First-principles data

At the WC level, the (100) surface of ordered Cd0.4Zn0.6S0.6Se0.4 (Imm2) (film thickness 6.0 Å) shows an ionization potential of 5.62 eV.
According to HSE06, the (100) surface of ordered In0.8Ga0.2P0.4As0.6 (C2) (film thickness 18.7 Å) has an ionization potential of 4.87 eV.
According to GGA-PBEsol, the (10-10) surface of OsLiF6 (R-3) (film thickness 4.6 Å) has an ionization potential of 7.23 eV.
At the GGA-PBEsol level, the (010) surface of BaHOBr (Pnma) (8.6 Å film) shows an ionization potential of 6.39 eV.
According to r²SCAN+D3(BJ), the (11-20) surface of NaCsPH (P3m1) (film thickness 10.2 Å) has an ionization potential of 2.88 eV.
According to GGA-PBEsol, a 2D sheet of ordered Hf0.5Zr0.25Ti0.25Se2 has an ionization potential of 5.32 eV.
According to TM, the (11-20) surface of AuSrAs (P6_3/mmc) (film thickness 4.5 Å) has an ionization potential of 3.76 eV.
According to LDA, Ge substituting for As (site 2 of 2) in a sheet of As2O3 (1 in 8) has an ionization potential of 5.73 eV.
According to HSE12s, the (101) surface of anatase TiO2 (I41/amd) (7.0 Å film) has an ionization potential of 9.02 eV. When the (101) surface of TiO2 (I41/amd) is measured, the ionisation energy is 8.07 eV ((101) face, photoelectron spectroscopy).
At the HSE06 level, the (100) surface of VZnO3 (Pnma) (film thickness 10.2 Å) shows an ionization potential of 6.04 eV.
At the r²SCAN level, the (0001) surface of Mn2MgF6 (R-3) (film thickness 10.1 Å) shows an ionization potential of 6.42 eV.
According to vdW-DF-cx, the (001) surface of GaSb (P4_2/mnm) (film thickness 8.7 Å) has an ionization potential of 4.76 eV. As measured, GaSb (F-43m) has an ionisation energy of 4.76 eV.
At the r²SCAN+D3(BJ) level, a 2D sheet of Ti2TeSe6 (C2/m) (1L nanosheet) shows an ionization potential of 5.56 eV.
At the rVV10 level, a sheet of CrSeI (P21/m) (1 layer) shows an ionization potential of 5.36 eV.
At the r²SCAN level, the (100) surface of KP (P2_12_12_1) (film thickness 6.0 Å) shows an ionization potential of 2.67 eV.
According to mBEEF, the (100) surface of GaB2As2Sb (Imm2) (film thickness 3.5 Å) has an ionization potential of 5.39 eV.